DFT results

| Formula | Symmetry | Functional | Mean atomic volume [Å^3/atom] | experiment |
|---|---|---|---|---|
| KMgSb | P6_3mc | DFT (PBEsol) | 38.8 | KMgSb (P4/nmm): volume 31.65 Å³/atom (diffraction) |
| bismuth trisulfide | C2/m | r2SCAN+D4 | 26.4 | Bi2S3 (Pnma): volume 25.11 Å³/atom (diffraction) |
| SiGe2 | C222_1 | GFN1-xTB (tight binding) | 21.6 | - |
| V3MoO6 | R3 | DFT (PBEsol) | 9.7 | - |